DFT results

HSE06 run on NaBiGa2O6 (space group R3) finished: calculated least direct gap = 1.86 eV
HSE06 run on CsRb2BiF6 (space group R3) finished: calculated least direct gap = 6.27 eV
HSE06 run on YAcS3 (space group Cmcm) finished: calculated least direct gap = 2.30 eV
HSE06 run on AgAuF₄ (space group P4/mcc, tetragonal) finished: calculated least direct gap = 3.16 eV, density = 6.30 g/cm³, energy above competing phases = 52 meV/atom
PBE run on orthorhombic perovskite NaCoF₃ finished: calculated least direct gap = 0.73 eV
HSE06 run on Lu₂BiS₃Cl₃ (space group Pmmn, orthorhombic) finished: calculated least direct gap = 2.78 eV
r²SCANh run on BaAgSeF (space group P4/nmm, tetragonal) finished: calculated least direct gap = 2.34 eV, density = 6.34 g/cm³, energy above competing phases = -56 meV/atom
HSE06 run on TaReTe₄ (space group Pmma, orthorhombic) finished: calculated least direct gap = 1.06 eV
PBE run on Ni₂Mn₅O₁₂ (space group P1̄, triclinic) finished: calculated least direct gap = 0.79 eV
HSE06 run on Cd₂P₃I (space group C2/c, monoclinic) finished: calculated least direct gap = 2.31 eV; vs experiment: Cd2P3I (Cc): band gap = 1.83 eV
HSE06 run on Ar2YInF6 (space group Fm-3m) finished: calculated least direct gap = 8.05 eV, density = 4.10 g/cm³, energy above competing phases = 97 meV/atom
r2SCAN run on brannerite-type CuV2O6 (space group C2/m) finished: calculated least direct gap = 1.23 eV